DFT results

VTa₃S₁₀ (space group #99) was studied in PBE, where its V/N equals 33 Å^3/atom.
Within PBEsol, NiPtFeMn (space group #99) (under biaxial strain of -2.4% in the (110) plane) is found to have a V/N of 12 Å^3/atom.
GeSiO4 (space group P63) (+3% uniaxial strain along [0001]) was studied in rigid-ion Morse (force field) (remark: doubtful), where its V/N equals 19 Å^3/atom.
Ge₂ZrTiO₆ (space group #160) (uniaxially strained by +2.4% along [0001]) was studied in PBEsol, where its V/N equals 13 Å^3/atom.
Within PBEsol, Ba2InNbO6 (space group P4/mmm) is found to have a V/N of 14 Å^3/atom.
Within PET-OMat-S (machine-learned potential), Al₂InSb₂As (space group #156) is found to have a V/N of 30 Å^3/atom.
Within r2SCAN, ZnCdTe₂ (space group #156) is found to have a V/N of 32 Å^3/atom.
monoclinic titanium monoxide (under biaxial strain of +2% in the (001) plane) was studied in PBEsol, where its V/N equals 11 Å^3/atom. When unstrained TiO (C2/m) is measured, the volume is 10.80 Å³/atom (diffraction).